Crystal & Space group & System & Method & Remark & Result & lab value \\
\hline
CuNbO$_{3}$ & No. 14 & biaxially strained by +1% in the (001) plane & MACE-MPA-0+D3(BJ) (machine-learned potential) & - & V/N 11.5 A^3/atom & unstrained CuNbO3 (C2/m): volume 13.54 Å³/atom (diffraction) \\
SnBiTe$_{3}$ & No. 148 & - & r2SCAN+D3(BJ) & - & hole effective mass (harmonic mean over directions) 0.399 mₑ & - \\
MnAu$_{9}$Co$_{2}$ & No. 123 & - & PBEsol+DMFT & - & max. long-lived d moment (PM state) 3.874 μB; largest instantaneous d-electron local moment 3.945 μB & - \\
corundum-type titanium sesquioxide & - & - & SOGGA11 & - & calculated band gap 0.00 eV & band gap 0.1 eV \\
MgAg2TeSe4 & Imma & +0.5% biaxial strain in the (010) plane & DFT (PBEsol) & - & V/N 21.7 A^3/atom & - \\
ordered Mg$_{0.5}$Cd$_{0.5}$Ni$_{2}$Ga & No. 65 & lattice parameters set to MgCdPt$_{4}$Ga$_{2}$ values & DFT (PBEsol) & - & N(E) within ~0.2 eV of E$_{F}$ 0.564 states/eV per atom & - \\
Ag2SbOF5 & Imm2 & - & WC & - & calculated band gap 1.39 eV & - \\
magnesium orthogermanate (Mg$_{2}$GeO$_{4}$) & No. 12 & lattice parameters set to Mg$_{2}$SnO$_{4}$ values & TPSS & doubtful: a control may not isolate what it is meant to, or may not be quite as described & calculated smallest direct gap 2.966 eV & Mg2GeO4 (spinel, Fd-3m): optical gap 5.1 eV (film, spectroscopic ellipsometry) \\
Fe$_{2}$As$_{2}$N$_{3}$Br$_{3}$ & No. 1 & - & r2SCAN meta-GGA & - & calculated band gap 0.62 eV & - \\
Cr$_{2}$NiAu & No. 123 & - & DFT (PBEsol) & - & Poisson's ratio (Hill) 0.257; longitudinal acoustic velocity (polycrystalline average) 5.260 km/s; isotropic aggregate V$_{S}$ 3.008 km/s; Debye temperature Θ$_{D}$ from the average sound velocity 425.4 K & - \\
VSn3Se8 & P-3m1 & - & r2SCAN+D3(BJ) & - & V/N 24.6 A^3/atom & - \\
Ti$_{3}$VRu$_{4}$ & No. 123 & - & r2SCAN meta-GGA & - & N(E) within ~0.2 eV of E$_{F}$ 0.517 states/eV per atom & - \\
Cu$_{2}$SiSe$_{3}$ & No. 14 & - & HSE06 hybrid DFT & - & ρ 5.133 g/cm³; average nearest-neighbor distance ⟨d$_{NN}$⟩ 2.331 Å; lattice constant a 6.510 Å; unit-cell parameter b 6.537 Å; unit-cell edge length c 13.55 Å; lattice angle β of the conventional cell 118.4 degrees & Cu2SiSe3 (β, monoclinic, Cc): density 5.237 g/cm³ (X-ray density) \\
copper(II) hexafluorozirconate (CuZrF$_{6}$) & No. 13 & - & DFT (PBEsol) & - & ρ 3.877 g/cm³; average nearest-neighbor distance ⟨d$_{NN}$⟩ 1.986 Å; lattice constant a 5.623 Å; unit-cell parameter b 5.345 Å; unit-cell edge length c 7.681 Å; lattice angle β of the conventional cell 94.03 degrees & - \\
SrZrTeO6 & P312 & - & DFT (PBEsol) & - & V/N 14.8 A^3/atom & - \\
Hf$_{2}$Ti$_{2}$Cr$_{3}$N$_{7}$ & No. 160 & - & MACE-MPA-0 (machine-learned potential) & - & formation energy -1.18 eV per atom & - \\